First-principles data

Formula	Symmetry	System	experimental value	Theory	Remark	Result
Sr$_{2}$LaSbO$_{6}$	P2$_{1}$/c, #14	-	-	HSE	-	computed band gap 5.6 eV
Fe$_{4}$Ti$_{2}$O$_{9}$	Cc, #9	-	-	r²SCAN	-	computed band gap 0.0 eV
Hf$_{3}$BN$_{2}$	Immm, #71	-	-	LDA	-	volume 12 Å³/atom
CrNbI$_{6}$	P$\bar{3}$1m, #162	-	-	r²SCAN	the magnetic order is undecided	largest atomic moment 2.97 μB; magnetisation 0.00 T
Sc$_{3}$ZrO	Cm, #8	(1 0 0) slab	-	PET-MAD, on structures that it relaxed and DFT didn't	on the Sc3Zr side of (100), next to Sc and Zr	energy of NH3's fragments side by side by a learned potential, which relaxed the structures -2.91 eV
Cd$_{4}$TeS$_{3}$	I$\bar{4}$2m, #121	(1 0 2) slab	-	r2SCAN+rVV10	-	ionization energy 6.0 eV
InRuO$_{4}$	P2/c, #13	(1 1 $\bar{1}$) slab	-	r²SCAN	on (11−1), nearest to O and Ru	barrier to splitting gaseous H2 in r2SCAN 0.072 eV; barrier to splitting adsorbed H2 in r2SCAN 0.28 eV; transition-state energy for splitting H2 in r2SCAN 0.07 eV
Cu$_{16}$In$_{7}$RhO$_{32}$	C2, #5	-	-	r2SCAN+U	-	shear modulus 68 GPa; Young's modulus 180 GPa
Mg7NiMo16O32	C2	-	-	r2SCAN+U	-	density 5.58 g/cm³; energy above competing phases 14 meV/atom
Rb$_{4}$SiTe$_{4}$	P4$_{2}$/nmc, #137	-	-	r2SCAN+rVV10	-	net moment 0.0 μB/atom
Ti4N3	R-3m	interstitial F	-	r²SCAN	with one N atom pushed out of its site	volume that one added F atom takes up 4.8 Å³
Ta$_{3}$Al$_{2}$C	P4$_{1}$32, #213	Cl$_\text{i}$	-	r²SCAN	-	binding energy of one added Cl atom -5.31 eV; volume that one added Cl atom takes up 19.5 Å³; change of the cell's net moment with one Cl atom added 0.00 μB
La$_{4}$TcSi$_{5}$O$_{18}$	P1, #1	-	-	r²SCAN	-	volume 14 Å³/atom
pseudowollastonite-type SrGeO$_{3}$	-	-	SrGeO3 (cubic perovskite, Pm-3m): smallest direct gap = 3.5 eV	HSE	-	computed least direct gap 5.29 eV
MnPt$_{6}$Zn$_{5}$	Cmmm, #65	(0 3 2) slab	-	r²SCAN	-	work function 4.7 eV
Ag$_{2}$In$_{2}$SiS$_{6}$	Cc, #9	-	density = 4.443 g/cm³ (monoclinic, calculated from X-ray cell)	r2SCAN+rVV10	-	density 4.46 g/cm³; energy above competing phases -15 meV/atom; cohesive energy 3.79 eV/atom